ThAs in Fm-3m | r2SCAN+rVV10 | bulk modulus 109 GPa [observed: bulk modulus = 118 GPa (high-pressure X-ray diffraction)]
Ni3CdN in Pm-3m | r2SCAN+rVV10 | D_calc 9.13 g cm⁻³ | energy above the convex hull of competing phases -115 meV atom⁻¹ | atomization energy per atom 4.30 eV per atom | DOS(EF) 0.49 per eV per atom